Simulation summary

Calculations on zirconium titanium silicide (ZrTiSi4) in Amm2, No. 38 (+3% equibiaxial strain in (001), other strain components zero) with PBEsol yield a mean distance to the nearest neighbour of 2.591 Å, a shortest distance from Si to its first shell of neighbours of 2.444 Å and a longest distance from Si to its first shell of neighbours of 3.121 Å.
With LDA+SOC, we obtain for a sheet of Ge2SeTe (+2% uniaxial strain in its plane, at right angles to a shortest lattice vector) an ionization energy of 4.5 eV.
With PBE, we obtain for tungsten molybdenum oxide (WMo3O12) in Pm, No. 6 a mean electron effective mass of 0.88 m_e.
Calculations on D022 VNi3 (16 GPa) with LDA yield a volume of 10 Å³/atom. When VNi3 (I4/mmm) at ambient pressure is measured, the volume is 11.31 Å³/atom (diffraction).
With PBE, we obtain for intermetallic Co8Au2Zn3 in I-43m, No. 217 a largest spin moment on one atom of 1.690 μB.
With PBEsol, we obtain for YInAl2O6 in R32 a volume of 10 Å³/atom.
With PBEsol, we obtain for tin zirconium oxide (SnZrO3) in Pm-3m, No. 221 a computed band gap of 1.7 eV.
Calculations on SiGeO4 in P63mc, No. 186 with PBE0@PBE yield a computed band gap of 6.7 eV.